Compound  Symmetry  Case  Functional  Remark  Result  lab value
Mn3Cr5Fe3Si5  R3m  -  GGA-PBEsol  doubtful: the cells may be in different spin or electronic states, so their differences needn't come from the stated change  density of states within about 0.4 eV of the Fermi energy 0.893 states/eV per atom  -
MgHgZn2Te4  Amm2  biaxially strained by -2% in the (010) plane  MN12-SX  -  calculated bandgap energy 1.4 eV  -
Fe2Ni5Pd5  Pmmm  Pmmm ordering, 33% unlike pairs  EAM (force field)  -  volume 13 Å3/atom  -
murdochite-type Mg6MnO8  -  +1% [001] uniaxial strain, lateral dimensions fixed  PBE0-1/3  -  maximum site-projected spin moment 3.048 Bohr magnetons  -
Mg3Cu2In2  R-3m  -  GGA-PBEsol  -  density of states within about 0.2 eV of the Fermi energy 0.288 states/eV per atom; VRH shear modulus G 21.20 GPa; Hill Young's modulus E_H 57.01 GPa; C11 113.8 GPa; C12 75.58 GPa; C13 30.21 GPa  -
Ti2ReIr2CoAl2  P-4m2  -  HSE  doubtful  enthalpy of formation -1.0 eV per atom  -
Y2TiHf3Ir6  Immm  -  r²SCAN+SOC  -  density of states within about 0.4 eV of the Fermi energy 0.603 states/eV per atom  -
Ba2CuO2F  R-3m  -  HSE06+BSE  -  E_b^exc of the direct-exciton ground state 1.389 eV; lowest dipole-allowed exciton energy 2.791 eV; 589 nm refractive index with excitonic contributions included 1.989  -
La2Al3LuO9  P3m1  -  HSE  -  volume 12 Å3/atom  -
NaLi2CrF6  R-3  -  MS1  -  maximum site-projected spin moment 2.837 Bohr magnetons  -
C22H24S2  P-1  at 0.5 GPa  r²SCAN+D3(BJ)  -  volume 9 Å3/atom  C22H24S2 (P-1) at ambient pressure: volume = 9.79 Å³/atom (300 K, diffraction)
YNiCu  Pmma  -  rSCAN  -  density of states within about 0.2 eV of the Fermi energy 0.609 states/eV per atom  -
Sn3Te4  R-3m  -  HSE12s  -  calculated bandgap energy 0.0 eV  -
SrTiV2O8  P-3m1  started as P-3m1  r²SCAN  -  calculated bandgap energy 2.7 eV  -
AlH3  R-3c  at 15 GPa  DFT-LDA  -  harmonic average of the effective mass of holes over crystal directions 0.601 mₑ  -
Ge3Si4C3  R3m  +4.5% uniaxial strain along [11-20]  GGA-PBEsol  -  volume 15 Å3/atom  -